DFT results

Task: estimate the DFT-r2SCAN result for KHS (space group R3m).
Answer: average volume per atom 23.1 Å3/atom

Q: What does DFT-r2SCAN give for IrCd2Zn3 (space group R-3m)?
A: The average volume per atom is 16.0 Å3/atom.

Task: estimate the r²SCAN+rVV10 result for orthorhombic CsAgCl₂.
Answer: average volume per atom 29.0 Å3/atom
Experiment gives it a volume of 29.84 Å³/atom (diffraction).

Q: What does DFT-r2SCAN give for Ru₃GaSiP (space group P2₁2₁2₁)?
A: The average volume per atom is 13.5 Å3/atom.

Q: What does DFT-r2SCAN give for SrPtN (space group P4/mmm)?
A: The average volume per atom is 19.0 Å3/atom.

Task: estimate the DFT-r2SCAN result for Mo₂MnRh₃ (space group P4/mmm).
Answer: average volume per atom 14.3 Å3/atom

Task: estimate the DFT-r2SCAN result for Li₂MgGe₃ (space group I4₁/amd).
Answer: average volume per atom 16.9 Å3/atom

Task: estimate the DFT-r2SCAN result for Y2CuAl (space group Fm-3m).
Answer: average volume per atom 22.7 Å3/atom